Calculated properties

Crystal  Space group  Case  experimental value  Theory  Remark  Result
Ga4Se3S  P3m1  neutral Cu interstitial, 32-atom cell  -  PBE+D3(BJ)  -  greatest distance moved by any host atom 0.342 Å
CdCl2-type NiI2  R-3m  -  -  rev-vdW-DF2  not the ground state  net spin moment 0.66 μ_B/atom
rhombohedral ordered Sn0.2Si0.8C  R3m  substitutional indium on the tin site, 1 in every 4 substituted  -  DFT-PBE  -  unit-cell parameter a 3.182 Å; c 39.64 Å; mean distance between the dopant and its 4 nearest neighbours 2.146 Å; relative variation of the volume per atom -0.192 %
CsKTe3  Cmc21  -  -  PBE+D3  -  average electron effective mass 0.63 m0
rock-salt PbTe  Fm-3m  -  band gap = 0.32 eV (rock salt, 300 K, earlier experiment)  DFT-PBEsol  -  calculated largest gap near E_F 0.649 eV; calculated energy of the lowest unoccupied state relative to the highest occupied state 0.649 eV
rhombohedral GaBP2 (11-20) surface  R3m  d_slab = 7.1 Å  -  DFT (r2SCAN)  -  specific surface energy 0.75 J m-2
trigonal ordered HgS0.5Se0.5  P3m1  -  -  Stillinger-Weber (force field)  without LO-TO splitting  ω_max(Γ) 339 cm-1
monoclinic TiWHf2C4  C2/m  neutral tungsten vacancy, 32-atom supercell, elemental reference states  -  PET-OMat-S (machine-learned potential)  -  E_form 5.40 eV